HSE06@PBE predicts that a nanosheet of rhombohedral gallium(II) sulfide (R3̄m) (3L) has a calculated lowest direct bandgap of 2.636 eV. As measured, GaS (3-layer polytype, R-3m) has a band gap of 2.55 eV (film, room-temperature photoluminescence).

DFT (PBEsol) gives the (11-20) surface of InGaPSb (R3m) (6.4 Å film) a calculated lowest direct bandgap of 0.309 eV.

PBE+D3 gives the (100) surface of SiO2 (I41/amd) (3.5 Å film) a calculated lowest direct bandgap of 5.148 eV. In the lab, bulk SiO2 (P42/mnm) shows an optical gap of 8.75 eV (single crystal, 290 K, optical absorption threshold).

DFT-LDA gives the (11-20) surface of SrBi2O6 (P-31m) (8.4 Å film) a calculated lowest direct bandgap of 0.634 eV.

PBE+D3(BJ) gives PbTiBr6 (R3) a calculated lowest direct bandgap of 1.425 eV.

HSE06@PBE gives monoclinic Ga₃As₂Sb (Cc) a calculated lowest direct bandgap of 0.893 eV.

DFT-LDA gives rhombohedral Pb₂SSe (R3̄m) a calculated lowest direct bandgap of 0.339 eV. When PbS0.5Se0.5 (alloy, Fm-3m) is measured, the band gap is 0.33 eV (300 K).

HSE06@PBE predicts that a monoclinic InGa₂P₂As(010) slab (Cm) (8.0 Å thick) has a calculated lowest direct bandgap of 2.023 eV.

DFT-LDA gives a nanosheet of monoclinic indium monoselenide (3L) a calculated lowest direct bandgap of 1.404 eV. When bulk InSe (rhombohedral, R3m) is measured, the smallest direct gap is 1.35 eV.

DFT-LDA gives a sheet of Mo3SeS5 (Cm) (1 layer) a calculated lowest direct bandgap of 1.835 eV.

HSE06@PBE gives the (11-20) surface of CdZnSe2 (R3m) (10.3 Å film) a calculated lowest direct bandgap of 2.339 eV. Experiment gives bulk CdZnSe2 (alloy, F-43m) a band gap of 2.1 eV (experimental value quoted from Adachi's 2009 compilation).

DFT (PBEsol) predicts that the (010) surface of Mg2Zn4S3Te3 (Cm) (6.2 Å film) has a calculated lowest direct bandgap of 2.582 eV.

PBEsol+D3(BJ) predicts that rhombohedral Sb₂SeTe₂ (R3m) has a calculated lowest direct bandgap of 0.396 eV. Experiment gives Sb2SeTe2 (R-3m) a band gap of 0.34 eV (296 K, optical transmission).

DFT-LDA predicts that the (100) surface of InAlO3 (C2/m) (6.4 Å film) has a calculated lowest direct bandgap of 2.387 eV.

HSE06@PBE gives a nanosheet of orthorhombic stannous sulfate (Pnma) (2L) a calculated lowest direct bandgap of 5.039 eV.

hybrid DFT (HSE06) predicts that the (100) surface of In3P2Sb (I-4m2) (10.8 Å film) has a calculated lowest direct bandgap of 1.278 eV.